CuMnAs in P4/nmm | r2SCAN meta-GGA | highest magnetic moment on any atom: 3.90 μ_B | saturation magnetisation μ_0M_s: 0.00 T | lowest energy among non-FM spin configurations, referenced to FM: -350 meV per magnetic atom [observed: CuMnAs (tetragonal Cu2Sb type, P4/nmm): ordered moment 3.6 μB (film, for Mn, 300 K, neutron diffraction)]